Simulation summary

NbS₂Cl₂ (space group C2/m); HSE06; calculated minimum vertical gap between the valence and conduction bands 2.41 eV
potassium antimonide (KSb) (space group P2₁/c); HSE06; calculated minimum vertical gap between the valence and conduction bands 1.25 eV; vs observed: band gap 0.9 eV
RaGe₂Br₆ (space group Cmmm); HSE06; calculated minimum vertical gap between the valence and conduction bands 0.92 eV
dysprosium bismuth oxide (DyBiO₃) (space group R3c); HSE06 (remark: 4f levels left out); calculated minimum vertical gap between the valence and conduction bands 4.51 eV
lithium indium chloride (LiInCl₄) (space group P2/c); HSE06; calculated minimum vertical gap between the valence and conduction bands 4.43 eV
potassium mercury tin fluoride (KHgSnF₆) (space group P1); HSE06; calculated minimum vertical gap between the valence and conduction bands 4.89 eV; calculated band-gap energy (incl. SOC) 4.59 eV
yttrium bismuth oxide (YBi₃O₆) (space group Ia-3); HSE06; calculated minimum vertical gap between the valence and conduction bands 3.68 eV; calculated band-gap energy (incl. SOC) 3.08 eV; density 8.22 g/cm^3; energy relative to the most stable decomposition products 113 meV per atom
LiHgAs2O6 (space group R-3); HSE06; calculated minimum vertical gap between the valence and conduction bands 3.93 eV
CaNbO₂N (space group Cc); HSE06; calculated minimum vertical gap between the valence and conduction bands 3.05 eV
tungsten sulfide (WS₄) (space group C2); HSE06; calculated minimum vertical gap between the valence and conduction bands 1.88 eV
cesium gallium selenide (CsGaSe₃) (space group P2₁/c); HSE06; calculated minimum vertical gap between the valence and conduction bands 2.80 eV; vs observed: optical gap 2.17 eV (at an unstated temperature, by diffuse reflectance, on a powder)
KGe₇As₈P₃ (space group Pmc2₁); HSE06; calculated minimum vertical gap between the valence and conduction bands 1.89 eV
Lu₂ZnO₂I₄ (space group P-4m2); HSE06; calculated minimum vertical gap between the valence and conduction bands 3.94 eV
lanthanum silver titanium oxide (LaAgTiO₄) (space group P4/nmm); HSE06; calculated minimum vertical gap between the valence and conduction bands 3.30 eV
NaCl-type SrO; HSE06; calculated minimum vertical gap between the valence and conduction bands 4.88 eV; vs observed: smallest direct gap 5.79 eV (NaCl structure, 2 K, at X)
cesium tantalum sulfide (CsTaS₃) (space group Cmc2₁); HSE06; calculated minimum vertical gap between the valence and conduction bands 1.26 eV
rhenium tin arsenide (Re₃SnAs₆) (space group Cmce); HSE06; calculated minimum vertical gap between the valence and conduction bands 1.29 eV
radium strontium chloride (Ra₂SrCl₆) (space group P-62m); r²SCAN+rVV10; calculated minimum vertical gap between the valence and conduction bands 4.90 eV
GeBrF3 (space group I4mm); HSE06; calculated minimum vertical gap between the valence and conduction bands 2.91 eV
TeI (space group C2/m); HSE06; calculated minimum vertical gap between the valence and conduction bands 0.98 eV; vs observed: TeI (α, P-1): band gap 1.32 eV (single crystal, 300 K, direct, optical absorption)
potassium yttrium mercury telluride (KYHgTe₃) (space group Cmcm); HSE06; calculated minimum vertical gap between the valence and conduction bands 1.64 eV
AgSbCl₆ (space group R-3); HSE06; calculated minimum vertical gap between the valence and conduction bands 2.21 eV
TlCa2SbTe4 (space group Cmmm); HSE06; calculated minimum vertical gap between the valence and conduction bands 0.72 eV; calculated band-gap energy (incl. SOC) 0.32 eV
potassium mercury selenide (K₂HgSe₂) (space group I4/mmm); HSE06; calculated minimum vertical gap between the valence and conduction bands 2.66 eV